Computed values

| Formula | Symmetry | System | Theory | Remark | Result | lab value |
|---|---|---|---|---|---|---|
| inverse perovskite Ca3OSn | - | under +2.25% shear between [001] and [110] | HSE06 hybrid DFT | - | calculated band gap Eg 0.23 eV | - |
| B2 TiZn | Pm-3m | - | DFT (PBEsol) | without LO-TO splitting | highest Γ-point phonon frequency 232 1/cm | - |
| tetragonal GST124 | I-4m2 | - | DFT (PBE) | without LO-TO splitting | highest Γ-point phonon frequency 99 1/cm | GeSb2Te4 (alloy, R-3m): highest zone-centre phonon = 172.5 cm⁻¹ (film, Raman scattering at 633 nm) |
| cubic NiSiV | F-43m | using the TaNiSi cell parameters | WC | - | net spin moment 0.31 μB/atom | - |
| cubic ordered PbHf0.5Ti0.5O3 | Fm-3m | - | r2SCAN meta-GGA | - | a-axis lattice constant 8.052 Å; theoretical density 9.373 g cm⁻³; ⟨dNN⟩ 2.150 Å; shortest Pb–neighbor distance in the first coordination shell 2.847 Å; first-shell Pb bond distance (max.) 2.847 Å | - |
| monoclinic Fe2GaP | P2_1 | biaxially strained by +4.5% in the (001) plane | r2SCAN+rVV10 | - | net spin moment 0.68 μB/atom | - |
| trigonal ordered W0.5Mo0.5S1.5Te0.5 | P3m1 | - | PET-OMat-S (machine-learned potential) | doubtful: it includes the strain energy of another functional's geometry | ΔEf -0.64 eV/atom | - |
| orthorhombic AgMgP | Pnma | - | MACE-MPA-0 (machine-learned potential) | without LO-TO splitting | highest Γ-point phonon frequency 279 1/cm | - |
| B2 BePd | Pm-3m | - | DFT (PBEsol) | - | density of states within about 0.2 eV of the Fermi energy 0.399 states/eV per atom; Fermi velocity averaged over the Fermi surface 5.689 10⁵ m/s | - |
| tetragonal Mo4Si10V | I4/mmm | at a pressure of 7.5 GPa | revTPSS | - | density of states within about 0.4 eV of the Fermi energy 0.192 states/eV per atom | - |
| ordered SnSe0.75S0.25Te | - | freestanding sheet | DFT (PBE) | doubtful | WF 5.45 eV | - |
| monoclinic ordered TiSi0.75Ge0.25 | P2/m | biaxially strained by +2.4% in the (001) plane | DFT (PBEsol) | - | volume per atom 15.0 Å³/atom | - |
| MgZnO2 | P-6m2 | -2.25% biaxial strain in the (10-10) plane, other dimensions held | rigid-ion Morse (force field) | - | energy relative to the unstrained structure 11.79 meV/atom; direction-averaged in-plane stress σip (positive for tension) -8.080 GPa | - |
| BiSbTe3 | - | sheet, +1.6% biaxial strain in its plane | DFT (PBEsol) | - | energy relative to the unstrained structure 3.364 meV/atom; average in-plane stress (tensile positive) 1.129 N/m | - |
| tetragonal Ge2O6PbSr | P4/mmm | under uniaxial strain of +2.25% in the [001] direction, other dimensions fixed | r2SCAN meta-GGA | - | density of states within about 0.2 eV of the Fermi energy 0.005 states/eV per atom; energy relative to the unstrained structure 5.164 meV/atom; uniaxial tensile stress (negative in compression) 6.691 GPa | - |
| monoclinic AlInO3 | C2/m | - | MACE-MPA-0 (machine-learned potential) | - | volume per atom 11.2 Å³/atom | - |